Calculated properties

At the DFT-PBEsol level, PtCuSn₂ [P-3m1] shows a calculated band gap of 0.00 eV.
At the DFT-PBE level, ordered Ga₀.₅Sc₀.₅N [Cm] (on the lattice of GaAlN2) shows a calculated band gap of 3.04 eV.
According to RPBE, rutile-type ZrO2 [P42/mnm] has a calculated band gap of 3.75 eV. In experiments on ZrO2 (phase not stated), the band gap is 5.8 eV (gate oxide).
According to r2SCAN0, ordered K₀.₅Na₀.₅I [R-3m] (+3% biaxial strain in the (0001) plane) has a calculated band gap of 5.71 eV.
According to PBE+D3(BJ), Al4Te2SeS [P3m1] (-1% uniaxial strain along [1-100]) has a calculated band gap of 0.81 eV.
According to WC, ordered MgS₀.₅Se₀.₅ [P-4m2] has a calculated band gap of 2.69 eV.
According to DFT (LDA), Pb₃ZrTi₂O₉ [P4mm] has a calculated band gap of 1.77 eV.
At the GW (G0W0 from PBE) level, NaCl-type silver iodide shows a calculated band gap of 1.32 eV. When AgI (P63mc) is measured, the band gap is 2.8 eV.
At the rev-vdW-DF2 level, a nanosheet of GeSb₂Se₄ (+1.5% biaxial strain in its plane) shows a calculated band gap of 0.00 eV.
According to DFT (LDA), Ga₂InAs₃ [P3m1] has a calculated band gap of 0.00 eV.
At the DFT-r2SCAN level, InCu₃O₂ [Cmme] shows a calculated band gap of 0.00 eV.
At the DFT-PBE level, In5AlP6 [Immm] shows a calculated band gap of 0.00 eV.